Zn<sub>3</sub>Cd<sub>2</sub>STe<sub>4</sub> (R3m)
functional: r²SCAN+rVV10
formation energy: -0.53 eV per atom

ZrInSb2 (Amm2), (010) surface, 7.9 Å film
functional: hybrid DFT (HSE06)
calculated band gap: 0.00 eV

PtRh<sub>2</sub>Mg<sub>6</sub> (P-3m1), Cu<sub>Rh</sub>, sublattice concentration 1/8
functional: DFT (r2SCAN)
density of states within about 0.4 eV of the Fermi level: 0.344 states/eV per atom

Ga<sub>4</sub>In<sub>2</sub>As<sub>3</sub>Sb<sub>3</sub> (P31m), Cd<sub>In</sub>, sublattice concentration 1/6
functional: GAM
remark: doubtful: it includes the strain energy of another functional's geometry
substitution energy: 0.49 eV

Hf<sub>3</sub>Se<sub>2</sub> (I4/mmm), freestanding sheet, 2 layers thick
functional: optB88-vdW
cleavage energy: 0.52 J/m²

ZrSr<sub>2</sub>O<sub>4</sub> (0 1 0) surface (Pbam), 15.3 Å thick layer
functional: DFT-PBEsol
ionization energy: 4.41 eV

Sn<sub>8</sub>Co (10-10) surface (P-62m), 20.8 Å thick layer
functional: vdW-DF3-opt1
work function: 4.44 eV

Cd7Se5Te2 (I-4m2), neutral Te vacancy, 28-atom cell, from the pure elements
functional: vdW-DF-cx
remark: doubtful: it includes the strain energy of another functional's geometry
formation energy: 2.54 eV

Sr<sub>4</sub>N<sub>2</sub>HBr (R-3m), S<sub>N</sub>, sublattice concentration 1/8
functional: hybrid DFT (HSE06)
calculated widest gap near the Fermi level: 2.520 eV
calculated gap between filled and empty levels: 0.000 eV

TiPtS2Se2 (Pm), neutral S vacancy (next to 1 Pt and 2 Ti), 24-atom cell, from the pure elements
functional: DFT (LDA)
remark: doubtful: it includes the strain energy of another functional's geometry
formation energy: 1.55 eV

D024 Pd<sub>3</sub>Ti (P6<sub>3</sub>/mmc)
functional: SevenNet-l3i5 (machine-learned potential)
formation energy: -0.66 eV per atom
lab value: formation enthalpy = -260 kJ/mol

MoTa<sub>5</sub> (P-3m1)
functional: PET-OMat-S (machine-learned potential)
shear modulus (Hill average): 39.10 GPa
Young's modulus (Hill average): 109.9 GPa
elastic constant C11: 241.9 GPa
elastic constant C12: 172.7 GPa
elastic constant C13: 168.7 GPa
elastic constant C33: 237.9 GPa